First-principles data

Task: estimate the DFT (PBEsol) result for ordered Ta₀.₅Nb₀.₅P (P6̄m2).
Answer: volume 15.5 Å³ per atom

Task: estimate the DFT (PBE) result for CsPbF3 (Amm2).
Answer: volume 23.2 Å³ per atom
As measured, CsPbF3 (Pm-3m) has a volume of 22.12 Å³/atom (diffraction).

Task: estimate the DFT (PBE) result for molybdenum phosphide (P6̄m2).
Answer: volume 14.5 Å³ per atom
Measurements on it find a volume of 14.35 Å³/atom (diffraction).

Q: What does SevenNet-0 (machine-learned potential) give for zinc-blende BP (F-43m)?
A: The volume is 11.6 Å³ per atom.
As measured, BP (F-43m) has a volume of 11.77 Å³/atom (diffraction).

Task: estimate the DFT (PBE) result for lithium iron arsenide (P4/nmm).
Answer: volume 14.6 Å³ per atom
In experiments on LiFeAs (P4/nmm), the volume is 14.94 Å³/atom (100 K, diffraction).

Task: estimate the DFT (PBEsol) result for AlBN₂ (Cm).
Answer: volume 8.1 Å³ per atom

Task: estimate the PBE+D3(BJ) result for β-gallium selenide.
Answer: volume 24.6 Å³ per atom
As measured, it has a volume of 24.24 Å³/atom (diffraction).

Task: estimate the PBE+D3(BJ) result for MoNb₃S₈ (R3m).
Answer: volume 18.0 Å³ per atom

Task: estimate the PET-OMat-S (machine-learned potential) result for SnAu₄Sc₄Ge₃ (P4̄3m).
Answer: volume 21.3 Å³ per atom

Task: estimate the DFT (PBEsol) result for La₈O₄Se₇S (P1).
Answer: volume 23.5 Å³ per atom

Q: What does PET-OMat-S (machine-learned potential) give for RhGe (Pnma)?
A: The volume is 15.5 Å³ per atom.
Experiment gives it a volume of 15.01 Å³/atom (diffraction).

Q: What does DFT (PBE) give for orthorhombic chromium arsenide?
A: The volume is 15.9 Å³ per atom.
Experiment gives it a volume of 15.57 Å³/atom (diffraction).

Q: What does SevenNet-l3i5 (machine-learned potential) give for wakefieldite (yttrium orthovanadate)?
A: The volume is 13.9 Å³ per atom.
In the lab, it shows a volume of 13.28 Å³/atom (diffraction).

Task: estimate the PET-OMat-S (machine-learned potential) result for Ca₆SiGeN₂ (Fm3̄m).
Answer: volume 22.3 Å³ per atom

Q: What does DFT (PBE) give for InGa2Al2As5 (Cm)?
A: The volume is 24.8 Å³ per atom.

Task: estimate the BLYP result for vacancy-ordered double perovskite cesium platinum iodide.
Answer: volume 45.9 Å³ per atom
Measurements on Cs2PtI6 (Fm-3m) find a volume of 40.73 Å³/atom (diffraction).

Q: What does SevenNet-l3i5 (machine-learned potential) give for Zr₅CN₄ (I4/mmm)?
A: The volume is 12.5 Å³ per atom.

Q: What does DFT (PBE) give for Sc4InN5 (I4/mmm)?
A: The volume is 11.9 Å³ per atom.

Task: estimate the MACE-MPA-0 (machine-learned potential) result for TiHfSr₂O₆ (P4/mbm).
Answer: volume 13.1 Å³ per atom

Task: estimate the PET-OMat-S (machine-learned potential) result for ordered Si₀.₅Sn₀.₅ (Pmm2).
Answer: volume 27.8 Å³ per atom

Task: estimate the MACE-MPA-0 (machine-learned potential) result for W4Mo (C2/m).
Answer: volume 16.0 Å³ per atom

Task: estimate the r2SCAN meta-GGA result for ZnHg₂S₂Se (P3m1).
Answer: volume 24.9 Å³ per atom

Q: What does MACE-MPA-0 (machine-learned potential) give for ordered Ga₁.₅Al₀.₅O₃ (R3)?
A: The volume is 9.6 Å³ per atom.

Q: What does PET-OMat-S (machine-learned potential) give for Mg₃STe₂ (C2/m)?
A: The volume is 23.7 Å³ per atom.

Q: What does MEAM (force field) give for Co₂Fe₃ (I4/mmm)?
A: The volume is 11.7 Å³ per atom.

Q: What does DFT (PBE) give for Al₃CuTi₂ (Cm)?
A: The volume is 15.3 Å³ per atom.

Task: estimate the DFT (PBEsol) result for W₃Ta₃C₅ (Cm).
Answer: volume 11.3 Å³ per atom

Q: What does DFT (PBE) give for zinc-blende SiGe (F-43m)?
A: The volume is 22.1 Å³ per atom.

Task: estimate the DFT (PBE) result for Nb4C4N (Cm).
Answer: volume 12.2 Å³ per atom

Q: What does rev-vdW-DF2 give for Cs2Pd3Se4 (Fmmm)?
A: The volume is 29.1 Å³ per atom.

Task: estimate the Stillinger-Weber (force field) result for ordered CdSe₀.₇₅S₀.₂₅ (P4̄3m).
Answer: volume 27.0 Å³ per atom

Q: What does MACE-MPA-0 (machine-learned potential) give for Ga3PAsSb (P3m1)?
A: The volume is 24.6 Å³ per atom.